Crystal; Symmetry; System; experiment; Method; Result
Cs2LuInI6; I4/mmm; -; -; DFT-PBEsol; volume 47 Å³/atom
Cu2SiS3; Imm2; -; -; DFT (r2SCAN); volume 17 Å³/atom
GaB5P6; P3m1; -; -; SevenNet-l3i5 (machine-learned potential); volume 13 Å³/atom
Ca2Al2S2Se3; P-3m1; -; -; rev-vdW-DF2; hole mass (harmonic mean over directions) 0.632 m_e
ZrAg2Ga; Fm-3m; -; -; DFT (r2SCAN); lowest optical phonon at the zone centre (negative if imaginary) 113.2 cm⁻¹
NaPuCO5; P63/mmc; +2.4% biaxial strain in the (11-20) plane; -; DFT-PBEsol; net magnetic moment 0.4 μB/atom
SrMg2Ag4; I4/mmm; +2% uniaxial strain along [110]; -; PET-OMat-S (machine-learned potential); volume 22 Å³/atom
C7H4Br2O; P21/m; -; volume = 12.96 Å³/atom (123 K, diffraction); rVV10; volume 13 Å³/atom
CrPt2In; P4/mmm; -; -; DFT (LDA); net magnetic moment 0.0 μB/atom
Cr3Se4; R-3; -; Cr3Se4 (monoclinic, NiAs-related, C2/m): density = 5.818 g/cm³ (X-ray density, X-ray diffraction); DFT (r2SCAN); "lattice constant a 9.303 Å; lattice constant c 10.63 Å; density 5.898 g/cm³; mean distance to the nearest neighbour 2.404 Å"
PtPbH6; R-3m; -; -; DFT-PBEsol; volume 10 Å³/atom
Pt5SnP; P4/mmm; -; -; hybrid DFT (HSE06); density of states within about 0.2 eV of the Fermi level 0.285 states/eV per atom
Hf4N3; C2/m; -3% biaxial strain in the (001) plane, other dimensions held; -; DFT (r2SCAN); "mean distance to the nearest neighbour 2.192 Å; shortest distance from N to its first shell of neighbours 2.185 Å; longest distance from N to its first shell of neighbours 2.249 Å"
CsLiZnS2; I-4m2; -; -; DFT-PBEsol; formation energy -1.2 eV/atom
ScRhCoSi2; C2; +1% uniaxial strain along [100], other dimensions held; -; DFT-PBEsol; "density of states within about 0.4 eV of the Fermi level 0.524 states/eV per atom; energy relative to the unstrained cell 1.324 meV/atom; uniaxial stress, positive in tension 3.027 GPa"
ordered Zr0.5Ti0.5MnCo; C2221; -; -; DFT-PBEsol; net magnetic moment 0.5 μB/atom